DFT-PBEsol run on hexagonal Mn₅Si₃ in P6₃/mcm, hexagonal finished: DOS within ~0.4 eV of E_F = 0.963 states/eV per atom, spin polarization P close to the Fermi level = 0.39 %, maximum site-projected spin moment = 2.658 μB; vs experiment: ordered moment = 2.3 μB (for Mn, the largest of the sites' moments)
AM05 run on Pt₂HfTaTe₈ in P2/m, monoclinic (remark: doubtful: it relaxed to a cell whose proportions differ from the given one's by over 8%) finished: DOS within ~0.4 eV of E_F = 0.575 states/eV per atom
DFT-PBE run on CdMn in Pm3̄m, cubic finished: DOS within ~0.4 eV of E_F = 0.649 states/eV per atom, max. Γ phonon freq. (computed cell) = 185.4 1/cm, maximum site-projected spin moment = 3.732 μB
DFT-PBE run on ordered In₁.₅Ga₁.₅N₂As in P3m1, trigonal, [0001] axis strained by +2.25%, remaining dimensions unchanged finished: DOS within ~0.4 eV of E_F = 0.183 states/eV per atom
DFT-PBEsol run on Al₈BC₅ in R3̄m, rhombohedral (remark: doubtful) finished: DOS within ~0.4 eV of E_F = 0.168 states/eV per atom
DFT (LDA) run on C14 ZrMn2 in P63/mmc, spins alternating (11-20) planes finished: DOS within ~0.4 eV of E_F = 1.382 states/eV per atom, maximum site-projected spin moment = 0.001 μB
PBE+D3(BJ) run on ordered PtS₀.₇₅Se₁.₂₅ in P3m1, trigonal, (0001) in-plane biaxial strain of -2.4% finished: DOS within ~0.4 eV of E_F = 0.208 states/eV per atom, strain energy per atom = 14.15 meV per atom, avg. in-plane stress (+ = tension) = -4.960 GPa
DFT (LDA) run on ReMo₂SnS₈ in P3m1, trigonal finished: DOS within ~0.4 eV of E_F = 0.284 states/eV per atom